Simulation summary

| compound | space group | case | theory | remark | calculated lowest direct band-gap energy E$_{dir}$ [eV] | measured |
|---|---|---|---|---|---|---|
| MgZn$_{3}$S$_{4}$ | P3m1 | -2.4% [0001] uniaxial strain | HSE06@PBE | - | 3.595 | Zn0.75Mg0.25S (alloy, P63mc): band gap 3.95 eV (film, 300 K, optical transmission) |
| Si2N2O | Cmc21 | - | GW (G₀W₀@PBE) | - | 7.075 | - |
| GaSe | - | nanosheet | HSE06@PBE | - | 3.055 | - |
| Al$_{4}$Sb$_{3}$As | Amm2 | - | HSE06@PBE | - | 1.004 | - |
| CuBr-IV | - | +0.75% biaxial strain parallel to (001) | PBE+D3(BJ) | doubtful: the cell may not be fully relaxed | 0.880 | unstrained CuBr (zinc blende, F-43m): band gap 2.91 eV (300 K) |
| MoSe$_{2}$ | - | nanosheet | HSEsol | - | 2.123 | - |
| Tl$_{2}$MgZnH$_{6}$ | Fm-3m | +2.4% biaxial strain parallel to (110) | mBJ | - | 2.272 | - |
| vacancy-ordered double perovskite Cs$_{2}$HfI$_{6}$ | - | - | DFT-HSE06 | - | 3.189 | - |